DFT results

DFT-r2SCAN gives Ag2LiScCl6 in Fm-3m (at 3 GPa) an electron effective mass m* of 0.37 m₀.
DFT-r2SCAN gives WIrO6 in P4/mmm (-2.4% uniaxial strain along [001]) a DOS within ~0.2 eV of E_F of 0.368 states/eV per atom, a strain energy of 15.85 meV atom⁻¹ and a uniaxial normal stress (compression negative) of -16.04 GPa.
PET-MAD-S 1.6 (machine-learned potential) predicts that GaBP2 in P3m1 has a C44 of 69.64 GPa, a ν (Hill average) of 0.210, a hardness (Vickers, empirical estimate) of 12.19 GPa, an isotropic aggregate V_P of 7.646 km s⁻¹, a polycrystalline shear wave velocity of 4.633 km s⁻¹ and a θ_D from elastic constants of 608.4 K.
DFT (LDA) gives NiCu in C2/m (-1.2% strain applied along the [010] axis) (remark: doubtful) a DOS within ~0.2 eV of E_F of 1.027 states/eV per atom.
When PtGe (Pnma) is measured, the volume is 16.08 Å³/atom (diffraction). DFT-PBE gives platinum monogermanide in P63/mmc a volume of 17.6 Å3/atom.
DFT-PBE predicts that AlB3N4 in P-4m2 ((110) biaxial strain, ε = +1.5%) has a hole effective mass (harmonic mean over directions) of 0.784 m₀, a strain energy of 5.634 meV atom⁻¹ and a mean in-plane stress (negative in compression) of 9.153 GPa.
SCAN predicts that delta-tantalum(III) nitride in Fm-3m (remark: doubtful) has a DOS within ~0.2 eV of E_F of 0.355 states/eV per atom.
PBE0@PBE predicts that InGa4AlN6 in P3m1 has a computed VBM–CBM gap of 2.49 eV.
DFT-PBE predicts that In4GaAl2P7 in R3m (under 2 GPa pressure) has a volume of 23.7 Å3/atom.
PBE+D3(BJ) predicts that AlVAs2I2 in Amm2 (-3% strain applied along the [100] axis) has a DOS within ~0.4 eV of E_F of 0.486 states/eV per atom, a max. atomic spin moment m_s of 2.303 μ_B, a strain energy of 4.084 meV atom⁻¹ and a uniaxial normal stress (compression negative) of -1.808 GPa.
SevenNet-l3i5 (machine-learned potential) gives BaSrRu2O6 in Amm2 (+2.4% uniaxial strain along [100]) a volume of 13.2 Å3/atom.
LAK gives MgLa2O4 in I4/mmm (+1.6% biaxial strain in the (001) plane) a computed VBM–CBM gap of 3.06 eV.